2H-tin disulfide by PBE+D3(BJ) (remark: without LO-TO splitting) → top zone-centre optical mode 333 cm⁻¹; vs experimental value: highest zone-centre phonon = 339 cm⁻¹ (single crystal, room-temperature far-infrared reflectivity)